Computed values

HSE06+D3(BJ) gives HfTiSSe3 (No. 6) a theoretical direct band gap of 0.760 eV. DFT-PBEsol predicts that FeCo10Ni (No. 25) has a near-Fermi-level density of states (DOS, window half-width ≈ 0.4 eV) of 1.063 states/eV per atom, an electron spin polarization in an energy window around E_F of -40.51 % and a highest spin magnetic moment among all atomic sites of 2.392 μB. DFT-r2SCAN gives neutral Zn_{Ga} in MgAg3ZnGa (No. 11) (36-atom supercell, referenced to the pure elements) a formation energy E_f of 0.00 eV. WC gives CaLaAgTe3 (No. 11) a theoretical E_gap of 0.70 eV. DFT-r2SCAN gives Co substituting for Al in AgAlO2 (Pna21) (1 in 8) a theoretical widest band gap in the vicinity of the Fermi level of 0.649 eV and a theoretical ε(lowest unoccupied) − ε(highest occupied) of 0.649 eV. Measurements on undoped AgAlO2 (Pna21) find a band gap of 2.83 eV. DFT-r2SCAN gives Rh substituting for Ir in IrSn2 (Fm-3m) (1 in 8) a cell length a of 6.360 Å, a mean dopant-site bond length (CN = 8) of 2.749 Å and a relative variation of the volume per atom of -0.090 %. r2SCAN+rVV10 gives O_{Si} in C40 CrSi2 (1/18 substitution) a substitution energy E_sub of 1.57 eV. DFT-r2SCAN gives the (110) surface of IrRhCoAl3 (P4mm) (8.3 Å film) a magnetization M of 0.11 Bohr magnetons per atom. DFT-PBEsol predicts that neutral H_{i} in Zr5Ge4 (No. 193) (Zr-rich environment, 36 atoms per supercell) has a formation energy E_f of -0.13 eV. WC predicts that the (100) LaRhGa surface (No. 129) (6.4 Å thick layer) has a theoretical E_gap of 0.00 eV. SOGGA gives the (110) surface of AgAl (P4/mmm) (10.1 Å film) (remark: doubtful: it includes the strain energy of another functional's geometry) a surface energy σ of 1.26 J/m^2. DFT-HSE06 predicts that a (001) film of ZrIr4Sn6 (film thickness ~10 Å, plane indexed on the ordered lattice, Pb replacing the outermost Sn atoms) (remark: doubtful: this k-mesh is coarse for a metal) has an E_vac − E_F of 4.26 eV. DFT-r2SCAN predicts that the (11-20) RbNdO2 surface (No. 166) (3.6 Å thick layer) has an ionization potential (IP) of 2.50 eV. LAK predicts that Ir substituting for Mo (site 1 of 2) in δ-MoN (P63mc) (12.5% Ir) has a near-Fermi-level density of states (DOS, window half-width ≈ 0.4 eV) of 0.343 states/eV per atom. DFT-r2SCAN gives Re_{Ru} (next to 5 As and 1 P) in Ru2As3P (No. 6) (1/8 substitution) a theoretical ε(lowest unoccupied) − ε(highest occupied) of 0.000 eV. DFT-HSE06 predicts that HfTiCu (P4/nmm) (remark: doubtful: it includes the strain energy of another functional's geometry) has a formation energy from the elements of -0.10 eV/atom.